Crystal; Symmetry; Case; observed; Method; Remark; Result
ScCoIr2B2; Cccm, no. 66; (010) in-plane biaxial strain of +1%; -; DFT-HSE06; -; theoretical energy band gap 0.0 eV
CO2; C2, no. 5; (001) in-plane biaxial strain of -1%; unstrained CO2 (solid, Pa-3): refractive index 1.41 (at 589 nm); DFT-PBEsol; -; "wavenumber of the lowest-lying optical phonon at the Brillouin zone centre (negative if imaginary) 148.4 cm⁻¹; mean electronic dielectric constant ε_∞ 2.797; direction-averaged n(0) 1.672"
YIn2Ga2N5; Imm2, no. 44; in the unit cell of ScIn2Ga2N5; -; DFT-r2SCAN; -; "average distance from each atom to its closest neighbor 2.031 Å; avg. NN distance at the Y site (4 neighbors) 2.189 Å"
AuCd-type NbPt; -; ε_[001] = -0.8%, uniaxial; -; DFT-r2SCAN; -; volume 16 A^3/atom
rock-salt NbC; -; ε_[111] = +1.5%, uniaxial; "unstrained NbC (fcc, Fm-3m): density 7.8 g/cm³ (pyrolytic deposit); unstrained NbC (γ, fcc (rock-salt), Fm-3m): a = 4.461 Å"; DFT-PBEsol; -; "cell parameter a 4.460 Å; mass density 7.855 g/cm^3; average distance from each atom to its closest neighbor 2.230 Å; smallest first-neighbour distance of niobium 2.230 Å; longest Nb bond length in the first coordination shell 2.230 Å; average Poisson strain -0.402 %"
ordered Sr1.5Ca0.5Zn; P4/mmm, no. 123; -; -; BEEF-vdW; -; formation energy from the elements -0.2 eV atom⁻¹
β-WO3; Pbcn, no. 60; under an applied pressure of 3 GPa; -; DFT-r2SCAN; without LO-TO splitting; highest-frequency Γ mode without LO–TO splitting 1082 cm⁻¹
BaZrP2; R-3m, no. 166; -; -; RPA@r2SCAN; -; formation energy from the elements -1.3 eV atom⁻¹
zinc-blende GaSb; F-43m; +2.4% biaxial strain in the (111) plane; unstrained GaSb (zinc blende, F-43m): highest zone-centre phonon 225.6 cm⁻¹ (Raman scattering); DFT-PBEsol; without LO-TO splitting; highest-frequency Γ mode without LO–TO splitting 212 cm⁻¹
Nb4GaSi; I422; on the lattice of Zr4GaSi; -; HSEsol+SOC; -; density of states N(E) averaged over approximately E_F ± 0.2 eV 0.584 states/eV per atom
NaBaSF; P4/nmm, no. 129; ε_[001] = +3.6%, uniaxial; -; DFT-r2SCAN; -; "strain energy per atom 4.017 meV atom⁻¹; tension-positive uniaxial stress 1.649 GPa"
B2 MgSc; Pm-3m, no. 221; -; -; DFT-r2SCAN; -; volume 23 A^3/atom